[r2SCAN] Sn3GeSe4 (P4/mmm, No. 123): volume = 26.0 Å³/atom
[HSE06] Ga2AlN3 (P31m, No. 157): calculated widest gap near the Fermi level = 3.959 eV, calculated gap between filled and empty levels = 3.959 eV; vs experimental value: Ga2AlN3 (alloy, P63mc): band gap 4.09 eV (film, photoluminescence peak)